Formula & Symmetry & Case & Method & Remark & Result & experimental value \\
\hline
TaSi & I4₁md & - & GGA-PBE & - & density of states within about 0.2 eV of the Fermi level 0.827 states/eV per atom; mean Fermi velocity 2.450 10⁵ m/s; shear modulus (Hill average) 44.90 GPa; Young's modulus (Hill average) 123.7 GPa; elastic constant C11 219.8 GPa; elastic constant C12 183.1 GPa & - \\
15R-SiC & - & ε_biax = +1% in the (0001) plane, all other strains zero & GFN1-xTB (tight binding) & - & hole mass (harmonic mean over directions) 0.875 m_e; energy relative to the unstrained cell 3.609 meV/atom; mean in-plane stress, positive in tension 5.011 GPa & unstrained SiC (α, P63mc): hole mass 1 m_e (weighted average) \\
Nb₅Ge₃ & I4/mcm & +1% (001) biaxial strain & r²SCAN & - & volume 17.0 Å³ per atom & - \\
CuCdO₂ & R3m & -0.5% [0001] uniaxial strain & optB86b-vdW & - & density of states within about 0.2 eV of the Fermi level 0.810 states/eV per atom; mean Fermi velocity 1.913 10⁵ m/s; largest spin moment on one atom 0.001 μB & - \\
PdSr₄O₆ & R3̄c & at the lattice parameters of Ca₄PdO₆ & HSE06@PBE & - & theoretical band gap 3.37 eV & - \\
ZrSi₅N₈ & I4̄ & - & HSE06@PBE & - & theoretical smallest direct gap 4.636 eV & - \\
GaIn₄ScN₆ & P3m1 & - & SevenNet-0 (machine-learned potential) & - & volume 15.1 Å³ per atom & - \\
GaInN₂ & P4̄m2 & +4.5% [001] uniaxial strain & r²SCAN & - & lowest optical phonon at the zone centre (negative if imaginary) 146.4 cm⁻¹ & - \\
GeWO₅ & I4mm & under an applied pressure of 4.5 GPa & GGA-PBE & - & theoretical band gap 1.86 eV & - \\
Ru₄Ge₃Si & R3 & -1.5% (0001) biaxial strain & r²SCAN & - & theoretical band gap 0.18 eV & - \\
MoPF & P-6m2 & - & rev-vdW-DF2 & - & net moment 0.10 μB per atom & - \\
L21 SnNiCu₂ & - & - & PET-OMat-S (machine-learned potential) & - & volume 13.9 Å³ per atom & volume 13.26 Å³/atom (diffraction) \\
BaGeO3 & Amm2 & - & GGA-PBEsol & doubtful & lattice constant c 6.461 Å & - \\
Ni3Sn2Sb2 & Cm & - & GGA-PBEsol & - & lattice constant a 12.12 Å; lattice constant b 4.032 Å; lattice constant c 5.247 Å; density 8.769 g/cm³; mean distance to the nearest neighbour 2.570 Å; β of the conventional cell 104.0 ° & - \\
K2NaAsCl6 & Fm-3m & at 4 GPa & r²SCAN & - & volume 24.2 Å³ per atom & - \\
rock-salt SnS & - & - & WC & - & volume 23.8 Å³ per atom & volume 24.39 Å³/atom (diffraction) \\
GeSi₅N₈ & R3̄m & +0.75% (0001) biaxial strain & GGA-PBEsol & - & static permittivity 13.5 & - \\
ZrSi₃C₂Ge₂ & P3m1 & - & rVV10 & - & density 4.564 g/cm³; mean distance to the nearest neighbour 2.137 Å; lattice constant a 3.248 Å; lattice constant c 13.73 Å; mean distance from the Zr site to its first shell of neighbours 2.282 Å & - \\
AuCoSe₄ & P2₁/c & - & PET-MAD-S 1.6 (machine-learned potential) & - & volume 19.5 Å³ per atom & - \\
rutile-type CoF₂ & - & - & PET-OMat-S (machine-learned potential) & - & volume 12.1 Å³ per atom & volume 11.68 Å³/atom (293 K, diffraction) \\
Cr₂WNbN₂ & P4mm & - & GGA-PBEsol & - & density of states within about 0.4 eV of the Fermi level 0.463 states/eV per atom & - \\
Ag₅In₃O₄ & C2/m & - & MACE-MPA-0 (machine-learned potential) & - & bulk modulus 37 GPa & - \\
GaY2N3 & P3m1 & - & LDA & - & hole mass (harmonic mean over directions) 2.227 m_e & - \\
KAu3O2 & P-3m1 & - & GGA-PBE & - & lowest optical phonon at the zone centre (negative if imaginary) 10.60 cm⁻¹; mean electronic relative permittivity 4.603; long-wavelength refractive index (mean over directions) 2.145 & - \\
Ge9Si & I-4m2 & - & GGA-PBEsol & - & volume 22.5 Å³ per atom & - \\
SnCs₂GeI₆ & P4/m & - & GGA-PBE & - & mean electron mass 0.13 electron masses & - \\
B2 MoW & Pm3̄m & - & revTPSS & doubtful: it includes the strain energy of another functional's geometry & energy relative to the Cmmm order -2.629 meV/atom & - \\
GaAlO3 & Cm & +3% uniaxial strain along [001] & GGA-PBEsol & - & lattice constant a 11.86 Å; lattice constant b 2.983 Å; lattice constant c 5.894 Å; density 4.768 g/cm³; mean distance to the nearest neighbour 1.835 Å; shortest distance from Ga to its first shell of neighbours 1.824 Å & - \\
NbAlAs₂Cl₂ & P2/m & - & PET-OMat-S (machine-learned potential) & doubtful: it includes the strain energy of another functional's geometry & energy of formation -0.51 eV per atom & - \\
SnHfSi₂O₈ & Immm & - & RPBE & - & energy of formation -2.26 eV per atom & - \\
Zr₃SiO₈ & P4/mmm & - & r²SCAN & - & mean electron mass 0.34 electron masses & - \\
SnNiAg₂ & Pm & +1.5% (001) biaxial strain & PW91 & - & volume 17.7 Å³ per atom & - \\